AuInO3 in C2/m; a learned potential, on a structure that the potential relaxed and DFT didn't; equilibrium volume V0 from ML force field relaxation only (no DFT relaxation) 14.30 Å^3/atom; MLIP formation energy (MLIP-relaxed structure, no DFT relaxation) -0.778 eV atom⁻¹; ΔE_MLIP vs. competing phases (MLIP-relaxed, not DFT-relaxed) 228 meV/atom
BaMoO3 in P6_3/mmc, double counting: following, bands: r2scan, kelvin: 600; r2SCAN+DMFT at 600 K, paramagnetic; paramagnetic DMFT band gap 0.0 eV; largest persistent on-site moment along one axis in the paramagnetic DMFT solution 0.47 μ_B; largest unscreened (instantaneous) local moment along one axis within DMFT 1.67 μ_B
SrAgNbO4 in C2/c; PET-MAD, harmonic, on a structure that the potential relaxed and DFT didn't; lowest Γ-point optical phonon frequency from a machine-learned potential (negative if imaginary) 48 cm-1; highest zone-centre mode wavenumber from an ML force field neglecting LO/TO splitting 818 cm-1; lowest phonon frequency at cell-doubling wavevectors from a machine-learning potential (negative if imaginary) 26 cm-1; MLIP minimum phonon frequency ω_min (negative if imaginary, otherwise 0) 0 cm-1; upper limit of the phonon spectrum predicted by an ML potential 836 cm-1; MLIP-predicted mean phonon wavenumber 303 cm-1
S (sulfur) in Pa-3; r2SCAN+D4; V/N 25 Å^3/atom [measured: S (Fddd): volume = 26.15 Å³/atom (293 K, diffraction)]